GGA-PBE run on Tm2La5Ni2Cd (P4/mbm) finished: volume = 29 Å³/atom
PBE+D3(BJ) run on KO4Cl (F-43m), at 4.5 GPa finished: volume = 15 Å³/atom [expt.: KO4Cl (F-43m) at ambient pressure: volume 17.37 Å³/atom (diffraction)]
MACE-MPA-0 (machine-learned potential) run on PdAuSn8 (C222), +0.75% isotropic strain within the (001) plane finished: volume = 26 Å³/atom
WC run on AgTe2Se (I4/mmm), -1.5% uniaxial strain along [001] finished: volume = 25 Å³/atom
PBE+D3 run on fluorite-type AuGa2 finished: volume = 19 Å³/atom [expt.: volume 18.57 Å³/atom (diffraction)]
rVV10 run on RhCo (P-6m2), +0.5% isotropic strain within the (11-20) plane finished: volume = 13 Å³/atom
GGA-PBEsol run on ZrNb5CN5 (P3m1), at 8 GPa finished: volume = 11 Å³/atom
GGA-PBEsol run on RuCoPtSi6 (Imm2), +0.75% isotropic strain within the (100) plane finished: volume = 14 Å³/atom
SevenNet-l3i5 (machine-learned potential) run on CuGaS2 (P63/mmc) finished: volume = 20 Å³/atom [expt.: CuGaS2 (I-42d): volume 18.75 Å³/atom (diffraction)]
GGA-PBEsol run on PbGa2O4 (Cc) finished: volume = 15 Å³/atom [expt.: PbGa2O4 (P1): volume 15.07 Å³/atom (diffraction)]
rigid-ion Morse (force field) run on rutile-type SiO2 finished: volume = 8 Å³/atom [expt.: volume 7.75 Å³/atom (diffraction)]
SevenNet-0 (machine-learned potential) run on YYbAl2O6 (P-3m1) finished: volume = 12 Å³/atom
GGA-PBEsol run on alpha-Ti finished: volume = 17 Å³/atom [expt.: volume 17.64 Å³/atom (diffraction)]
GGA-PBEsol run on HfZrO4 (Cmmm) finished: volume = 13 Å³/atom
MS2 run on IrAl2 (P4/mmm) finished: volume = 17 Å³/atom
r2SCAN+rVV10 run on rock-salt PbS, starting from the R3m structure finished: volume = 26 Å³/atom [expt.: volume 26.06 Å³/atom (250 K, diffraction)]
GGA-PBE run on NbMoN2 (P-6m2), at 10 GPa finished: volume = 10 Å³/atom
GGA-PBEsol run on rock-salt ZrN (Fm-3m) finished: volume = 12 Å³/atom [expt.: volume 11.99 Å³/atom (diffraction)]
SevenNet-l3i5 (machine-learned potential) run on 21R-SiC (R3m), ε_[1-100] = +3%, uniaxial finished: volume = 11 Å³/atom [expt.: unstrained SiC (P3m1): volume 10.34 Å³/atom (diffraction)]
PBE+U run on Na2Fe2C2O7 (P-31c) finished: volume = 14 Å³/atom
PBE+D3(BJ) run on ordered TaW0.5Mo0.5S4 (Pmm2) finished: volume = 18 Å³/atom
GGA-PBEsol run on NaMnH3 (Pm-3m), -0.75% biaxial strain in the (111) plane (remark: not the ground state) finished: volume = 10 Å³/atom
MACE-MPA-0 (machine-learned potential) run on Cr2VAs2I2 (C2/m), ε_[001] = +1.6%, uniaxial finished: volume = 24 Å³/atom
SevenNet-0 (machine-learned potential) run on CoNi3Si4 (R3) finished: volume = 11 Å³/atom